Crystal, Space group, Case, Theory, Computed band gap [eV], measured
MgB2S4, I4/m, -, hybrid DFT (HSE06), 3.18, -
TlI3, Pnma, "(001) surface, 19.1 Å film", HSE12, 2.94, -
Ca₂CuO₂Cl₂ (100), #139, 9.6 Å thick layer, HSEsol, 0.00, "bulk Ca2CuO2Cl2 (I4/mmm): band gap 2.0 eV (single crystal, 77 K, scanning tunnelling spectroscopy)"
Hf₄RhCu, #123, -, BEEF-vdW, 0.00, -